First-principles data

- Ni₂LuSi₂ [I4/mmm]: BLYP (remark: doubtful: it includes the strain energy of another functional's geometry) energy of formation -0.6 eV/atom
- LiGaSi [P63/mmc]: PET-MAD-S 1.6 (machine-learned potential) shear modulus (Hill average) 22.77 GPa, Young's modulus (Hill average) 58.52 GPa, elastic constant C11 162.3 GPa, elastic constant C12 59.66 GPa, elastic constant C13 8.42 GPa, elastic constant C33 40.92 GPa
- HfZrO [P3m1], +2.4% shear strain between [0001] and [1-100]: r2SCAN+D3(BJ) density of states within about 0.2 eV of the Fermi level 0.246 states/eV per atom, mean Fermi velocity 6.216 10⁵ m/s, Drude plasma energy (mean over directions) 4.255 eV, resistivity times mean free path, ρλ (mean over directions) 18.53 10⁻¹⁶ Ω m², energy relative to the unstrained cell 3.211 meV/atom, shear stress 2.735 GPa
- BaSnV2O8 [P-3m1]: PBEsol (remark: doubtful) hole mass (harmonic mean over directions) 2.031 m_e
- indium monoantimonide-IV [Cmcm], uniaxial strain ε = +2.4% along [001]: HSE06 calculated band gap 0.0 eV; vs experimental value: unstrained InSb (cubic, F-43m): band gap 0.18 eV (300 K)
- Zn₂Au₂Ba₃As₄ [P-3m1]: SevenNet-l3i5 (machine-learned potential) volume 27 Å³/atom
- GaCd₂AgTe₄ [I-42m]: r²SCAN (remark: without LO-TO splitting) top optical phonon 194 cm-1
- Sr₂CuO₃ (distrontium copper trioxide) [Immm], +1% (010) biaxial strain: HSE06 lowest optical phonon at the zone centre (negative if imaginary) 114.2 cm⁻¹
- In₂Ge [C2/m]: PBEsol lowest optical phonon at the zone centre (negative if imaginary) 34.67 cm⁻¹
- MgTiCu4In2 [P4/mmm]: SCAN density of states within about 0.2 eV of the Fermi level 0.315 states/eV per atom
- chalcopyrite copper aluminium disulphide, uniaxial strain ε = +1% along [001]: mBEEF calculated band gap 2.5 eV; vs experimental value: unstrained CuAlS2 (chalcopyrite, I-42d): band gap 3.5 eV (298 K)
- AgPtZr [I4mm]: r²SCAN bulk modulus 155 GPa
- RhZrLiGe [F-43m]: DD-RSH-CAM calculated band gap 1.9 eV
- FeSi (iron monosilicide) [Pm-3m]: PBEsol volume 10 Å³/atom
- Co₃GdB₂ [P6/mmm]: HSE06 net moment 1.4 μB/atom; vs experimental value: saturation moment per atom 1.07 μB
- ZnC₄H₄Se₄ [C2]: PBEsol elastic Debye temperature 209.2 K
- LaPt2Ag3 [P6/mmm]: PBEsol phonon-limited resistivity at 300 K 11 μΩ cm
- Cr₃V [Immm]: HSE06 density of states within about 0.4 eV of the Fermi level 0.442 states/eV per atom
- NaCsPH [P3m1], at 2 GPa: PBEsol lowest optical phonon at the zone centre (negative if imaginary) 109.9 cm⁻¹, mean electronic relative permittivity 5.102, long-wavelength refractive index (mean over directions) 2.259
- HgZn3S4 [Cm], at 1.5 GPa: HSE06 lattice constant a 14.44 Å, lattice constant b 3.879 Å, lattice constant c 6.748 Å, density 5.205 g/cm³, mean distance to the nearest neighbour 2.358 Å, shortest distance from Hg to its first shell of neighbours 2.493 Å
- Ni3GaSi2 [P6/mmm]: r²SCAN volume 13 Å³/atom
- Al2Cl2IBr3 [P1]: HSE06+D3(BJ) calculated band gap 4.3 eV
- AlGaSc₂N₄ [P4/mmm]: PET-MAD-S 1.6 (machine-learned potential) elastic constant C44 184.5 GPa, Poisson's ratio (Hill average) 0.193, longitudinal speed of sound in a polycrystal 9.370 km/s, transverse speed of sound in a polycrystal 5.781 km/s, elastic Debye temperature 874.6 K
- Co₂ReTi₃ [P4/mmm]: HISS volume 13 Å³/atom
- CdMg₃SSeTe₂ [Cm], at 3 GPa: PBEsol volume 27 Å³/atom
- LuCdNO [Pmma]: r²SCAN mean electron mass 0.25 m_e
- Ga3AlB3N7 [R3m]: r²SCAN hole mass (harmonic mean over directions) 0.662 m_e
- GaCdZr₆ [Pm-3]: SevenNet-l3i5 (machine-learned potential) lowest optical phonon at the zone centre (negative if imaginary) 67.52 cm⁻¹
- RhIr₃Fe₂Ta₂ [Fmmm]: PBEsol bulk modulus 286 GPa
- BeO (beryllium monoxide) [Pm-3n]: r2SCAN+D4 volume 8 Å³/atom; vs experimental value: BeO (P63mc): volume 6.90 Å³/atom (diffraction)
- HgCd₂ZnS₃Se [Pm]: MACE-MPA-0 (machine-learned potential) transverse speed of sound in a polycrystal 1.775 km/s, elastic Debye temperature 201.1 K
- Ta₆SeS [Pm-3]: PBEsol volume 16 Å³/atom